Calculations on TlOCl (Pmmn) with GW (G0W0 from r²SCAN) yield a calculated band gap of 1.57 eV.
With HSE06, we obtain for Ti6SiSn2 (P-62m) a calculated band gap of 0.00 eV.
With HSE06, we obtain for VO$_{3}$ (P6$_{3}$22) a calculated band gap of 0.00 eV.
With revPBE0, we obtain for RaP$_{2}$O$_{6}$ (P$\bar{3}$1m) (using the RaAs$_{2}$O$_{6}$ cell parameters) a calculated band gap of 6.04 eV.
Experimentally, HgS (P3221) has a band gap of 2.0 eV. With HISS, we obtain for mercuric sulfide (P4$_{2}$/mnm) a calculated band gap of 0.96 eV.
With r²SCAN, we obtain for Ca2Sc3GaTe8 (Pm) (on the lattice of Ca2Al3GaTe8) a calculated band gap of 1.15 eV.
Calculations on GaAlN2 (R3m) (at 4 GPa) with DD-r²SCANH yield a calculated band gap of 4.79 eV.
With HISS+SOC, we obtain for cesium hydrogen sulfide (P2$_{1}$/m) (using the RbHS cell parameters) a calculated band gap of 4.76 eV.
In the lab, unstrained MnCo2Si (full-Heusler, Fm-3m) shows a band gap of 0 eV (metallic, no gap). Calculations on full-Heusler MnCo$_{2}$Si (+1% biaxial strain in (001), no Poisson relaxation) with HSE06 yield a calculated band gap of 0.00 eV.
Calculations on Li$_{5}$HF$_{4}$ (R$\bar{3}$m) with HSE06 yield a calculated band gap of 6.50 eV.
In the lab, unstrained SrO (NaCl type, Fm-3m) shows a band gap of 6.0 eV (approximate). With SCAN, we obtain for strontia (P4$_{2}$/mnm) (using the BaO cell parameters) a calculated band gap of 2.30 eV.
Calculations on MgAgAl (Cmcm) with HSE06 yield a calculated band gap of 0.00 eV.
With MS2, we obtain for In7P4As3 (R3m) a calculated band gap of 0.44 eV.
With r²SCAN, we obtain for ZnTl$_{2}$Se$_{4}$ (P$\bar{4}$2m) a calculated band gap of 0.39 eV.
With HISS, we obtain for selenium(IV) oxide (P4$_{2}$/mbc) a calculated band gap of 5.87 eV.
With SCAN, we obtain for PtPbS (Pca2$_{1}$) a calculated band gap of 0.00 eV.
Measurements on unstrained Al4C3 (R-3m) find a band gap of 2.0 eV (approximate value). With DSH, we obtain for rhombohedral aluminium carbide (R$\bar{3}$m) (uniaxially strained by -1.5% along [1$\bar{1}$00], zero transverse strain) a calculated band gap of 2.20 eV.
With HSE06, we obtain for ordered PbS$_{0.5}$Se$_{0.25}$Te$_{0.25}$ (I$\bar{4}$m2) a calculated band gap of 0.55 eV.
With GGA-PBEsol, we obtain for SrMo$_{2}$Si$_{2}$C (P4/mmm) ([100]–[001] shear strain: +1.2%) a calculated band gap of 0.00 eV.
Calculations on SrLa$_{2}$PbO$_{6}$ (R$\bar{3}$) with HSE06 yield a calculated band gap of 3.91 eV.
Calculations on MgRuIrSn (Imm2) with r²SCAN yield a calculated band gap of 0.00 eV.
With r²SCAN+rVV10, we obtain for CaMnTe$_{2}$O$_{8}$ (C2/m) (remark: doubtful: the cells may differ in a second way, such as a distortion that only some of them made, so their differences needn't come from the stated change) a calculated band gap of 0.64 eV.
Calculations on ZrClBr$_{2}$ (Ama2) with OFR2 yield a calculated band gap of 0.00 eV.
When unstrained GaTe (monoclinic layered, C2/m) is measured, the band gap is 1.66 eV (photoluminescence). Calculations on GaTe (R3m) (on the lattice of GaSe) with HSE06+D3(BJ) yield a calculated band gap of 0.57 eV.
Calculations on PtPdNi$_{2}$Si$_{2}$ (P4mm) (uniaxially strained by +1.6% along [001], zero transverse strain) with r²SCAN yield a calculated band gap of 0.00 eV.
Calculations on PbCdSn$_{2}$Te$_{4}$ (P2/m) (under uniaxial strain of -2.4% in the [001] direction) with GGA-PBEsol yield a calculated band gap of 0.00 eV.
Calculations on CdTlPSe (R3m) (using the CdInPSe cell parameters) with WC yield a calculated band gap of 0.00 eV.
With HSE06, we obtain for Zr$_{4}$Fe$_{2}$Ni$_{2}$Bi$_{3}$Sb (C2) a calculated band gap of 0.86 eV.
Calculations on VGaCo2 (P4/mmm) with PBEsol+DMFT yield a calculated band gap of 0.00 eV.
In experiments on unstrained BN (hexagonal, P63/mmc), the band gap is 6.0 eV (direct). With HSE06, we obtain for h-BN (P63/mmc) (-1.5% uniaxial strain along [1-100]) a calculated band gap of 5.51 eV.
Calculations on Zn5S3SeTe (Imm2) with HSE06 yield a calculated band gap of 2.07 eV.
Calculations on CuScW$_{2}$O$_{8}$ (C2/c) with HSE06 yield a calculated band gap of 2.27 eV.